Calculations on BaI4 (P-1) with HSE06 yield a computed minimum direct band gap of 2.516 eV. With PBEsol, we obtain for the (110) face of intermetallic V$_5$MoMn$_4$ (P4/mmm) (8.1 Å thick film) a WF of 4.79 eV. With PBEsol, we obtain for the (010) face of SrN (strontium mononitride) (C2/m) (9.3 Å thick film) a surface energy γ of 0.82 J m⁻². With HISS+SOC, we obtain for the (010) face of InBi$_2$S$_4$I (C2/m) (3.9 Å thick film) an electron affinity (EA) of 4.35 eV. Calculations on intermetallic FeCo$_4$Al$_3$ (P4/mmm) with LDA yield a magnetic moment per atom of 0.62 μB per atom. Calculations on the neutral N vacancy (site 1 of 2) in yttrium zirconium nitride Y$_3$Zr$_2$N$_4$ (P$\bar{3}$m1) (36-atom simulation cell, with respect to the elemental phases) with LDA (remark: doubtful: it includes the strain energy of another functional's geometry) yield an E$_f$ of 5.06 eV. Calculations on Al substituting for Pb in PbHfO3 (R3c) (1 in 6) with HSE06 yield a computed maximum gap around the Fermi energy of 2.329 eV, a computed energy gap between occupied and unoccupied states of 1.083 eV, a total magnetization of the cell of 1 μ_B and a maximum local spin moment of 0.181 μ_B. Experimentally, undoped PbHfO3 (perovskite, Pbam) has a band gap of 3.4 eV (optical measurement). Calculations on the cesium palladium telluride Cs$_2$PdTe$_2$ (C2/m) with BLYP yield a volume per atom of 43.2 Å3/atom.